{"compound": "dhcp Al", "space_group": "P63/mmc", "system": "(0001) surface, 16.5 Å film", "method": "SCAN", "N(E) within ~0.2 eV of E_F [states/eV per atom]": 0.403}
{"compound": "Lu2Pd2In intermetallic", "space_group": "P4/mbm", "method": "optB86b-vdW", "remark": "doubtful", "N(E) within ~0.2 eV of E_F [states/eV per atom]": 0.565}
{"compound": "RuFe2Ni intermetallic", "space_group": "P4/mmm", "system": "(1 1 0) surface plane, t_film = 8.4 Å", "method": "GGA-PBEsol", "N(E) within ~0.2 eV of E_F [states/eV per atom]": 1.340, "spin polarization P close to the Fermi level [%]": -8.68, "largest local magnetic moment (spin contribution) [μ_B]": 2.705}
{"compound": "Mn3Pd2Au intermetallic", "space_group": "Cmmm", "method": "GGA-PBE", "N(E) within ~0.2 eV of E_F [states/eV per atom]": 0.564, "spin polarization P close to the Fermi level [%]": -50.00, "largest local magnetic moment (spin contribution) [μ_B]": 3.869}
{"compound": "ordered W0.5Mo1.5N", "space_group": "Imm2", "method": "GGA-PBEsol", "N(E) within ~0.2 eV of E_F [states/eV per atom]": 0.553}
{"compound": "PtNiSi2 (platinum nickel silicide)", "space_group": "Pmn2_1", "method": "WC", "N(E) within ~0.2 eV of E_F [states/eV per atom]": 0.282}
{"compound": "AlB2-type CrB2", "method": "GGA-PBE", "N(E) within ~0.2 eV of E_F [states/eV per atom]": 0.868, "average Fermi velocity [10⁵ m/s]": 2.592, "spin polarization P close to the Fermi level [%]": 57.95, "largest local magnetic moment (spin contribution) [μ_B]": 0.735, "observed": "ordered moment = 0.5 μB (hexagonal C32 (AlB2-type), single crystal, for Cr, neutron scattering)"}
{"compound": "As1 Nb1 P1 Ta1", "space_group": "Imm2", "method": "GGA-PBEsol", "N(E) within ~0.2 eV of E_F [states/eV per atom]": 0.163, "average Fermi velocity [10⁵ m/s]": 3.508}
{"compound": "(1 1 1) bcc Au surface", "system": "t_film = 12.4 Å", "method": "GGA-PBE", "N(E) within ~0.2 eV of E_F [states/eV per atom]": 0.275}
{"compound": "(0 1 0) P1 Sb1 W1 surface", "space_group": "Cmc2_1", "system": "t_film = 18.1 Å", "method": "GGA-PBEsol", "remark": "doubtful", "N(E) within ~0.2 eV of E_F [states/eV per atom]": 0.345}
{"compound": "TaP (tantalum phosphide)", "space_group": "P-6m2", "method": "GGA-PBEsol", "N(E) within ~0.2 eV of E_F [states/eV per atom]": 0.148}
{"compound": "C2 Si1 W1", "space_group": "P6_3mc", "method": "GGA-PBEsol", "N(E) within ~0.2 eV of E_F [states/eV per atom]": 0.457}
{"compound": "GaSn intermetallic", "space_group": "P6_3/mmc", "system": "(10-10) surface plane, t_film = 11.5 Å", "method": "LDA", "N(E) within ~0.2 eV of E_F [states/eV per atom]": 0.434}
{"compound": "FeCo3 intermetallic", "space_group": "P4/mmm", "system": "(1 1 0) surface plane, t_film = 3.5 Å", "method": "GGA-PBE", "N(E) within ~0.2 eV of E_F [states/eV per atom]": 1.296, "spin polarization P close to the Fermi level [%]": -78.41, "largest local magnetic moment (spin contribution) [μ_B]": 2.997}
{"compound": "CoGa intermetallic", "system": "thin (110)-oriented layer, t ≈ 12 Å, outermost Ga atoms replaced with Al", "method": "GGA-PBEsol", "N(E) within ~0.2 eV of E_F [states/eV per atom]": 0.604}
{"compound": "MoNi", "space_group": "P4/nmm", "method": "GGA-PBEsol", "N(E) within ~0.2 eV of E_F [states/eV per atom]": 1.264, "average Fermi velocity [10⁵ m/s]": 2.120}
{"compound": "HfMoN2", "space_group": "Pnnm", "method": "LDA", "N(E) within ~0.2 eV of E_F [states/eV per atom]": 0.417}
{"compound": "HfWC (hafnium tungsten carbide)", "space_group": "P3m1", "method": "GGA-PBEsol", "N(E) within ~0.2 eV of E_F [states/eV per atom]": 0.358, "average Fermi velocity [10⁵ m/s]": 2.234, "shear modulus (VRH average) [GPa]": 115.6, "isotropic Young's modulus in the Voigt–Reuss–Hill (VRH) scheme [GPa]": 300.7, "elastic modulus C11 [GPa]": 441.3, "elastic modulus C12 [GPa]": 163.2}
{"compound": "TiSi (titanium silicide)", "system": "thin (100)-oriented layer, t ≈ 11 Å, outermost Ti atoms replaced with Ta", "method": "LDA (VWN)", "remark": "doubtful", "N(E) within ~0.2 eV of E_F [states/eV per atom]": 0.638}
{"compound": "MoGe2", "system": "(001) film, about 8 Å thick, with Al for the outermost Ge", "method": "r²SCAN", "N(E) within ~0.2 eV of E_F [states/eV per atom]": 0.716}
{"compound": "InLiO (indium lithium oxide)", "space_group": "P4/mmm", "system": "(1 1 0) surface plane, t_film = 6.2 Å", "method": "LDA", "N(E) within ~0.2 eV of E_F [states/eV per atom]": 0.172}
{"compound": "(10-10) C1 Si2 surface", "space_group": "P-3m1", "system": "t_film = 8.3 Å", "method": "rev-vdW-DF2", "N(E) within ~0.2 eV of E_F [states/eV per atom]": 0.252}
{"compound": "(1 1 0) fct PtFe surface", "system": "t_film = 3.8 Å", "method": "GGA-PBEsol", "N(E) within ~0.2 eV of E_F [states/eV per atom]": 0.961, "spin polarization P close to the Fermi level [%]": -56.48, "largest local magnetic moment (spin contribution) [μ_B]": 3.053}
{"compound": "FePtNi2 intermetallic", "space_group": "P-6m2", "system": "(11-20) surface plane, t_film = 7.9 Å", "method": "GGA-PBE", "N(E) within ~0.2 eV of E_F [states/eV per atom]": 1.120, "spin polarization P close to the Fermi level [%]": -59.19, "largest local magnetic moment (spin contribution) [μ_B]": 3.004}